DFT results

Cs₂TaOBr₃Cl₂ in Fmm2, No. 42
functional: r²SCAN
E_f: -2.04 eV per atom

zirconium antimonide Zr₃Sb₂ in R-3m, No. 166
functional: DFT-LDA
E_f: -0.54 eV per atom

Pb₂GeSi₂ in R-3m, No. 166
functional: optB86b-vdW
remark: doubtful: it includes the strain energy of another functional's geometry
E_f: 0.28 eV per atom

barium strontium silicide BaSrSi in Pnma, No. 62
functional: GGA-PBEsol
E_f: -0.39 eV per atom

copper indium gallium selenide CuInGa₄Se₈ in P-42m, No. 111
functional: r²SCAN
E_f: -0.66 eV per atom

Mg₂Cd₂SeTe₃ in Fmm2, No. 42
functional: optPBE-vdW
E_f: -0.75 eV per atom

ScHfIrPd in F-43m
functional: mBEEF
E_f: -0.97 eV per atom

CsLiS in R-3m
functional: GGA-PBEsol
E_f: -1.06 eV per atom

Sc-Ti-Zn compound Sc₂TiZn₃ in Cmmm, No. 65
functional: r²SCAN
E_f: -0.34 eV per atom

tin gold indium antimonide SnAu₂InSb₂ in P-4m2, No. 115
functional: r²SCAN
E_f: -0.01 eV per atom

scandium zirconium zinc nitride Sc₂ZrZnN in P4/mmm, No. 123
functional: N12
E_f: -0.87 eV per atom

SiSe2 in I4/mcm
functional: HSE06+D3(BJ)
E_f: -0.45 eV per atom
observed: SiSe2 (Ibam): formation enthalpy = -180 kJ/mol (298 K, thermochemical tables)

W-Mo compound WMo in P2₁/m, No. 11
functional: HSE
remark: doubtful: it includes the strain energy of another functional's geometry
E_f: 0.01 eV per atom

Sc-Pb compound Sc₃Pb in P6₃/mmc, No. 194
functional: r²SCAN
E_f: -0.35 eV per atom

lithium yttrium bismuth telluride Li₂YBiTe₄ in P2/m, No. 10
functional: GGA-PBEsol
E_f: -0.91 eV per atom

Hf2N2S in P63/mmc
functional: r²SCAN
E_f: -2.08 eV per atom